Simulation summary

BaMn2O3 (Immm) was studied in DFT (r2SCAN), where its Néel temperature equals 196 K, its Curie–Weiss temperature equals -488 K, its spin wave (SW) bandwidth WSW equals 45 meV, its maximum magnon velocity v_max equals 17 km s⁻¹ and its velocity of the slowest spin waves equals 5.6 km s⁻¹. In experiments on it, the Néel temperature is 184 K (from the heat capacity, on a single crystal). orthorhombic MnCsN2 (#64) was studied in DFT (r2SCAN), where its Néel temperature equals 215 K and its maximum magnon velocity v_max equals 96 km s⁻¹. Within DFT (r2SCAN), monoclinic InNiBi2O6 (#7) is found to have a Néel temperature of 65 K, a mean-field ordering temperature of 97 K, a Curie–Weiss temperature of -63 K, a spin wave (SW) bandwidth WSW of 34 meV, a maximum magnon velocity v_max of 15 km s⁻¹ and a velocity of the slowest spin waves of 4.6 km s⁻¹. Nb4MnRu3 (P4/mmm) was studied in DFT (r2SCAN), where its Néel temperature equals 77 K, its mean-field ordering temperature equals 99 K, its Curie–Weiss temperature equals 53 K and its spin wave (SW) bandwidth WSW equals 78 meV. Within DFT (r2SCAN), tetragonal NiCoLa2C (#123) (remark: The state that began with all its spins parallel has lost its moments, and lies 55 meV per spin above this order in r2SCAN, which is far less than parallel spins do in the model. So its spins don't follow the model, and none of these values can be relied on) is found to have a Néel temperature of 315 K. Within DFT (r2SCAN), trigonal TiMn2Sr3O9 (#164) is found to have a Néel temperature of 109 K, a mean-field ordering temperature of 204 K and a velocity of the slowest spin waves of 9.7 km s⁻¹. Within DFT (r2SCAN), cubic FeHf (#221) (remark: The state that began with all its spins parallel has lost its moments, and lies 14 meV per spin above this order in r2SCAN, which is far less than parallel spins do in the model. So its spins don't follow the model, and none of these values can be relied on) is found to have a Néel temperature of 254 K, a mean-field ordering temperature of 325 K, a Curie–Weiss temperature of 55 K, a spin wave (SW) bandwidth WSW of 336 meV and a maximum magnon velocity v_max of 74 km s⁻¹. Within DFT (r2SCAN), tetragonal MnSrGe (#129) is found to have a Néel temperature of 281 K, a mean-field ordering temperature of 740 K, a spin wave (SW) bandwidth WSW of 86 meV, a maximum magnon velocity v_max of 24 km s⁻¹ and a velocity of the slowest spin waves of 14 km s⁻¹. NiSe5 (Cmmm) was studied in DFT (r2SCAN), where its Néel temperature equals 277 K, its mean-field ordering temperature equals 406 K, its Curie–Weiss temperature equals -29 K and its spin wave (SW) bandwidth WSW equals 455 meV. Within r2SCAN+U, monoclinic HfCoCa2O6 (#14) (remark: Some of its fitted couplings may be false, so none of these values can be relied on) is found to have a Néel temperature of 5.0 K and a mean-field ordering temperature of 7.0 K. tetragonal In2Ir4EuGe4 (#121) was studied in r2SCAN+U, where its Néel temperature equals 3.3 K, its mean-field ordering temperature equals 5.2 K, its Curie–Weiss temperature equals -11 K, its spin wave (SW) bandwidth WSW equals 0.45 meV and its maximum magnon velocity v_max equals 0.24 km s⁻¹. CoTaWO6 (P42nm) was studied in DFT (r2SCAN), where its Néel temperature equals 94 K, its mean-field ordering temperature equals 201 K, its spin wave (SW) bandwidth WSW equals 126 meV, its maximum magnon velocity v_max equals 10 km s⁻¹ and its velocity of the slowest spin waves equals 4.8 km s⁻¹. trigonal Ta2Mn4O9 (#165) was studied in DFT (r2SCAN), where its Néel temperature equals 132 K, its mean-field ordering temperature equals 202 K, its Curie–Weiss temperature equals -266 K, its spin wave (SW) bandwidth WSW equals 24 meV, its maximum magnon velocity v_max equals 7.9 km s⁻¹ and its velocity of the slowest spin waves equals 4.7 km s⁻¹. As measured, it has a Néel temperature of 104 K (corundum type). monoclinic Fe2Ba2Si2C (#12) was studied in DFT (r2SCAN), where its Néel temperature equals 156 K, its mean-field ordering temperature equals 408 K and its Curie–Weiss temperature equals -296 K. orthorhombic iron(II) chromite (#63) was studied in DFT (r2SCAN), where its Néel temperature equals 157 K, its mean-field ordering temperature equals 257 K, its Curie–Weiss temperature equals -17 K, its spin wave (SW) bandwidth WSW equals 59 meV, its maximum magnon velocity v_max equals 8.8 km s⁻¹ and its velocity of the slowest spin waves equals 2.3 km s⁻¹. In the lab, FeCr2O4 (spinel, Fd-3m) shows a Curie-Weiss temperature of -400 K. CrCoSi (Pnma) was studied in DFT (r2SCAN), where its Néel temperature equals 706 K and its velocity of the slowest spin waves equals 17 km s⁻¹.